First-principles data

Task: estimate the GGA-PBE result for Li2Zn2PAs (R3m) (+1.2% biaxial strain in the (0001) plane).
Answer: volume per atom 17 Å³ per atom

Task: estimate the revPBE+D3 result for Na3AsP2H18 (P-3m1).
Answer: volume per atom 9 Å³ per atom

Task: estimate the r²SCAN result for tetragonal Ba2NbZrO6 (No. 123).
Answer: volume per atom 14 Å³ per atom

Q: What does PET-MAD-S 1.6 (machine-learned potential) give for tetragonal Na4BaN2 (No. 141)?
A: The volume per atom is 22 Å³ per atom.

Task: estimate the GGA-PBEsol result for monoclinic Fe3CoB4 (No. 6) (-3.6% strain applied along the [010] axis).
Answer: volume per atom 8 Å³ per atom

Task: estimate the PBE+D3(BJ) result for Hf2TiSnS8 (Cm) (+3% biaxial strain in the (100) plane).
Answer: volume per atom 22 Å³ per atom

Q: What does PET-OMat-S (machine-learned potential) give for ScTaFeCo (P4mm)?
A: The volume per atom is 15 Å³ per atom.

Q: What does SevenNet-l3i5 (machine-learned potential) give for tetragonal LaPb2NbO6 (No. 123)?
A: The volume per atom is 16 Å³ per atom.

Q: What does GGA-PBE give for B1 ZrC?
A: The volume per atom is 13 Å³ per atom.
Measurements on ZrC (Fm-3m) find a volume of 12.98 Å³/atom (298 K, diffraction).

Q: What does GGA-PBEsol give for calcite-type AlBO3 (No. 167) (biaxially strained by -3% in the (0001) plane)?
A: The volume per atom is 8 Å³ per atom.
Experimentally, unstrained AlBO3 (R-3c) has a volume of 7.91 Å³/atom (diffraction).

Task: estimate the vdW-DF result for rhombohedral PtCoO2 (No. 166).
Answer: volume per atom 11 Å³ per atom

Task: estimate the CHGNet 0.3.0 (machine-learned potential) result for cubic CrSi (No. 198) (+0.5% strain applied along the [111] axis).
Answer: volume per atom 12 Å³ per atom
Experimentally, unstrained CrSi (P213) has a volume of 12.33 Å³/atom (diffraction).

Q: What does DFT-LDA give for HfSiO4 (Cmmm)?
A: The volume per atom is 10 Å³ per atom.
In the lab, HfSiO4 (I41/amd) shows a volume of 10.73 Å³/atom (diffraction).

Q: What does MACE-MPA-0 (machine-learned potential) give for cubic ordered GaSb0.75As0.25 (No. 215)?
A: The volume per atom is 28 Å³ per atom.

Q: What does GGA-PBE give for monoclinic NaCrWS4 (No. 10)?
A: The volume per atom is 20 Å³ per atom.

Task: estimate the GGA-PBE result for tetragonal ordered Hf0.5Ti0.5O2 (No. 109).
Answer: volume per atom 12 Å³ per atom